DFT results

Compound & Symmetry & System & Functional & ΔEf [eV/atom] & experiment \\
\hline
Ruddlesden–Popper Ti2Dy2O5S2 & - & - & r2SCAN+rVV10 & -3.27 & - \\
KAuSe & Cmcm & - & r2SCAN meta-GGA & -0.85 & - \\
monoclinic LaAsO3 & P2_1/m, no. 11 & - & r2SCAN meta-GGA & -2.67 & - \\
orthorhombic HfS2O8 & Pnma, no. 62 & - & r2SCAN meta-GGA & -2.06 & - \\
orthorhombic Ga2PbO4 & Ama2, no. 40 & - & r2SCAN meta-GGA & -1.85 & - \\
RbRuF6 & R-3m & - & r2SCAN meta-GGA & -2.39 & - \\
moncheite (PtTe2) & - & - & r2SCAN+rVV10 & -0.43 & formation enthalpy -81 kJ/mol (powder, 298.15 K, calorimetry) \\
KTbO2 & R-3m & - & HSE06 hybrid DFT & -2.81 & - \\
monoclinic Al2ScYC2O2 & Cm, no. 8 & spin-paired calculation & r2SCAN meta-GGA & -1.89 & - \\
tetragonal MgLa2N2 & I4/mmm, no. 139 & - & optB86b-vdW & -1.15 & - \\
La5IrIn2 & Pbam & - & r2SCAN+rVV10 & -0.60 & - \\
CsLaZnTe3 & Cmcm & - & HSE06 hybrid DFT & -1.35 & - \\